Calculated properties

marcasite-type FeSe2 in Pnnm
functional: revPBE+D3
longitudinal speed of sound: 6.06 km/s
transverse speed of sound: 3.73 km/s
Debye temperature: 485 K
expt.: Debye temperature = 366 K (calorimetric, low-temperature limit)

A15 V$_{3}$Ir
functional: MACE-MPA-0 (a learned potential that was trained on PBE), at its own relaxed structure and not DFT's
volume: 13.4 Å³ per atom
expt.: volume = 13.70 Å³/atom (diffraction)

Heusler Ni2TiGa in Fm-3m
functional: DFT (LDA)
lattice constant a: 5.748 Å
expt.: a = 5.88 Å (diffraction)

TmAu3 in Pmmn
functional: LAK
energy of formation: -0.70 eV per atom

rubidium metaborate (RbBO$_{2}$) in R-3c
functional: RPBE
lattice constant a: 13.545 Å
lattice constant c: 8.454 Å
expt.: a = 13.21, c = 7.78 Å

GdMnO3 in Pnma
functional: B3LYP
lattice constant a: 5.998 Å
lattice constant b: 7.431 Å
lattice constant c: 5.386 Å
expt.: a = 5.318, b = 5.866, c = 7.431 Å (orthorhombic distorted perovskite (Pbnm), single crystal, Pbnm setting, on the paper's own axes)

ThRh3 in Pm-3m
functional: DFT (r2SCAN)
lattice constant a: 4.103 Å
expt.: a = 4.148 Å (L1_2)

PdSn2 in I41/acd
functional: rev-vdW-DF2
lattice constant a: 6.554 Å
lattice constant c: 24.701 Å
expt.: a = 6.49, c = 24.39 Å (low-temperature, tI48)

gamma'-molybdenum monocarbide
functional: DFT (PBE)
isotropic shear modulus: 139 GPa
isotropic Young's modulus: 366 GPa
isotropic Poisson's ratio: 0.318
elastic constant C11: 512 GPa
elastic constant C12: 158 GPa
elastic constant C13: 308 GPa
expt.: MoC (hexagonal): Poisson's ratio = 0.204

MnP-type platinum monogermanide
functional: r2SCAN+D3
energy of formation: -0.48 eV per atom
expt.: formation enthalpy = -90.79 kJ/mol (direct synthesis calorimetry)

orthorhombic YFeO3 in Pnma
functional: DFT (LDA)
energy of formation: -2.75 eV per atom

beta-Ti$_{3}$Au
functional: DFT (PBEsol)
energy of formation: -0.40 eV per atom